Calculated properties

Formula  Space group  experiment  Functional  Result
Ga2Co3Mo  P4/mmm  -  r²SCAN  largest spin moment within a sphere 1.35 μB
Au4Ca3P2  C2/m  -  r²SCAN  mean Bader basin volume (Ca) 13.4 Å³; mean Bader basin volume (Au) 26.4 Å³; mean Bader basin volume (P) 23.3 Å³
FeLiCs2Br6  Fm-3m  -  HSE06  computed least direct gap 2.31 eV
CoTaLa  P4/nmm  -  r²SCAN  permittivity at 633 nm (ε1) 6.5; permittivity at 633 nm (ε2) 22
HfMnF6  R-3  -  HSE06  computed least direct gap 6.30 eV; computed band gap with spin-orbit coupling 6.23 eV
C2H8BrN  C2/c  -  HSE06  computed band gap 6.1 eV
hexagonal cadmium telluride  -  density 5.9 g/cm³ (wurtzite, 300 K); CdTe (F-43m): shear modulus 14.2 GPa, Young's modulus 37.3 GPa, bulk modulus 42.4 GPa; CdTe (zincblende, F-43m): Poisson's ratio 0.41  r2SCAN+rVV10  shear modulus 13.1 GPa; Young's modulus 35.6 GPa; Poisson ratio 0.36; density 5.75 g/cm³; hydrostatic bulk modulus 42.3 GPa; universal anisotropy index 0.28
CoIr5  Amm2  -  r²SCAN  states at Fermi level with spin-orbit coupling 0.99 per eV per atom; cohesive energy with spin-orbit coupling 6.04 eV/atom
GdCeCs2S4  P-3m1  -  r2SCAN+rVV10  electron density of states mass 1.4 m_e; effective density of conduction states at 300 K 4e+19 per cm³; distance to the next conduction band of its spin 0.00 eV; hole density of states mass 15 m_e; effective density of valence states at 300 K 1.4e+21 per cm³; distance to the next valence band of its spin 0.00 eV
V2Ru  Cmcm  -  r²SCAN  resistivity times mean free path along worst axis 10.6 ×10⁻¹⁶ Ω m²
In3PtIrY3  P-6  -  r²SCAN  volume 23 Å³ per atom
PuBiCeO2  I4mm  -  r²SCAN  field gradient Vzz (Bi) -48.8 ×10²¹ V/m²; field gradient's asymmetry (Bi) 0.05; quadrupole coupling size (Bi) 498 MHz; highest NQR line (Bi) 83.0 MHz; field gradient Vzz (O) -0.50 ×10²¹ V/m²; field gradient's asymmetry (O) 0.06
HgSrK2F8  P2/m  -  HSE06  sizes of the largest moments within atomic spheres (Hg) 0.54 μB; sizes of the largest moments within atomic spheres (F) 0.25 μB
Sn6Fe4La  I-42m  -  r2SCAN + SOC  magnetic anisotropy constant -0.77 MJ/m³; magnetic anisotropy energy -0.28 meV per magnetic atom; spin magnetisation 0.49 T
TaBa3LiO6  R-3c  -  r²SCAN  quadrupole coupling size (Ba) 62.5 MHz; highest NQR line (Ba) 35.1 MHz; field gradient Vzz (Ta) -4.39 ×10²¹ V/m²; field gradient's asymmetry (Ta) 0.00; quadrupole coupling size (Ta) 336 MHz; highest NQR line (Ta) 72.1 MHz
CuDy2RbSe4  Cmcm  -  r2SCAN+rVV10  electrons per atom (filled shells, Rb 4p) 6.0; band centre from the valence band top (filled shells, Rb 4p) -10.80 eV; electrons per atom (filled shells, Dy 5d) 1.9; electrons per atom (filled shells, Cu 3d) 9.8; band centre from the valence band top (filled shells, Cu 3d) -1.89 eV; electrons per atom (filled shells, Se 4p) 4.8
Pd3CaSi2  Imma  -  r²SCAN  volume 17 Å³ per atom
Ba2BiSb  Amm2  -  r2SCAN+rVV10  absorption of a small sphere in water (400 to 700 nm) 9.9 μm²/μm³; absorption of a small sphere in water (700 to 1350 nm) 2.4 μm²/μm³
AlCuCl5  C2/c  -  r2SCAN+rVV10  volume 24 Å³ per atom
K2Cd2Te2Se  C2/m  -  r2SCAN+rVV10  mean Bader charge (K) 0.82 e; mean Bader charge (Cd) 0.64 e; mean Bader charge (Te) -0.88 e; mean Bader charge (Se) -1.15 e
Zn2ScLa  P4/mmm  -  r²SCAN  volume 22 Å³ per atom
La2MnZnN  P4/mmm  -  r²SCAN  permittivity at 633 nm (ε1) -3.5; permittivity at 633 nm (ε2) 17
K2Tl2PtO6  C2/m  -  r²SCAN  elastic constant (C11) 170 GPa; elastic constant (C12) 69.8 GPa; elastic constant (C13) 34.2 GPa; elastic constant (C22) 172 GPa; elastic constant (C23) 28.0 GPa; elastic constant (C33) 89.9 GPa
Bi2AgSbS5  Cmc21  -  r2SCAN + SOC  valence spin splitting 7 meV; conduction spin splitting 110 meV; conduction spin splitting coefficient α 0.91 eV Å
KLiGa2Br8  R-3  -  r2SCAN+rVV10 shifted to the HSE06 gap  refractive index at long wavelengths 1.84; electronic permittivity 3.40; refractive index at 589 nm 1.89; birefringence at long wavelengths 0.020; birefringence at 589 nm 0.023; Abbe number 29
double perovskite RuErBa2O6  -  -  r²SCAN  field gradient Vzz (Ba) 0.181 ×10²¹ V/m²; field gradient's asymmetry (Ba) 0.00; quadrupole coupling size (Ba) 1.03 MHz; highest NQR line (Ba) 0.516 MHz; field gradient Vzz (Ru) 0.00 ×10²¹ V/m²; field gradient Vzz (O) 5.31 ×10²¹ V/m²
Pd4AuIn  C2/m  -  r²SCAN  unscreened plasma energy of free electrons 6.10 eV; least unscreened plasma energy over polarisations 5.88 eV; plasmonic quality −ε1/ε2 at 633 nm 0.47; sunlight absorbed by an opaque piece 35 %; daylight through a 10 nm film 30 %; width of hyperbolic range 0.00 eV
In4Mg6Sr  P-6m2  -  r²SCAN  unscreened plasma energy of free electrons 4.04 eV; least unscreened plasma energy over polarisations 3.86 eV; lowest plasmon 11.24 eV; plasmonic quality −ε1/ε2 at 633 nm 0.34; sunlight absorbed by an opaque piece 30 %; daylight through a 10 nm film 14 %
ZnPd3Ti2  P4mm  -  r²SCAN  wavelength (dip in reflectance) 570 nm; reflectance (dip in reflectance) 46 %
Sn3In2Mg  Cmmm  -  r²SCAN  colour CIELAB (L*) 92; colour CIELAB (a*) 0.00; colour CIELAB (b*) 1; colour CIELAB (C*) 1
Gd3BiO4I4  Amm2  -  r2SCAN+rVV10  electrons per atom (filled shells, Gd 5d) 1.4; band centre from the valence band top (filled shells, Gd 5d) -3.12 eV; electrons per atom (filled shells, Gd 4f) 7.1; band centre from the valence band top (filled shells, Gd 4f) -3.63 eV; electrons per atom (filled shells, Bi 6s) 1.8; band centre from the valence band top (filled shells, Bi 6s) -8.75 eV
Al4Ag9Mg2  P-3m1  -  r²SCAN  width of hyperbolic range 0.00 eV; mean interband ε2 from 800 to 2500 nm 18